Computed values

Ru2Si (Fm-3m) by r2SCAN-L -> cell volume per atom 15 Å^3/atom
Al2Ga2NAs3 (No. 115), +2.25% equibiaxial strain in (001) by r²SCAN -> cell volume per atom 20 Å^3/atom
La2In2Ge2O (I4/mmm) by r²SCAN -> cell volume per atom 24 Å^3/atom
Nb7Ta4 (No. 2), at 9 GPa by GGA-PBEsol -> cell volume per atom 17 Å^3/atom
TaLaBa2O6 (No. 14), +1.2% equibiaxial strain in (010) by PET-MAD-S 1.6 (machine-learned potential) (remark: doubtful) -> cell volume per atom 16 Å^3/atom
AlNb2N (No. 194), -2.4% equibiaxial strain in (10-10) by HSE -> cell volume per atom 13 Å^3/atom
VPt4Ni3Si4 (Pm) by r²SCAN -> cell volume per atom 13 Å^3/atom
WPt4Ni3 (I4/mmm) by r²SCAN -> cell volume per atom 14 Å^3/atom
MnP-type PdSn by GGA-PBEsol -> cell volume per atom 19 Å^3/atom [lab value: volume 18.74 Å³/atom (diffraction)]
Li2CaAg2As2 (R-3m), +1.5% uniaxial strain along [0001] by PET-MAD-S 1.6 (machine-learned potential) -> cell volume per atom 19 Å^3/atom
Rh5Cr (No. 123), -1.2% [100] uniaxial strain by MS-B86bl -> cell volume per atom 13 Å^3/atom
Sb2O3 (No. 56), -1.5% [001] uniaxial strain by PET-MAD-S 1.6 (machine-learned potential) -> cell volume per atom 17 Å^3/atom [lab value: unstrained Sb2O3 (Pccn): volume 16.56 Å³/atom (diffraction)]
MoTa2Se4Te2 (No. 187) by rev-vdW-DF2 -> cell volume per atom 24 Å^3/atom
MoTaSSe3 (No. 164), at 8 GPa by HSE06+D3(BJ) -> cell volume per atom 17 Å^3/atom
Sr2ZnO3 (P-3m1) by DFT-LDA -> cell volume per atom 14 Å^3/atom
tetradymite-type Sb2SeTe2 (R-3m) by r2SCAN+rVV10 -> cell volume per atom 31 Å^3/atom [lab value: volume 30.32 Å³/atom (302 K, diffraction)]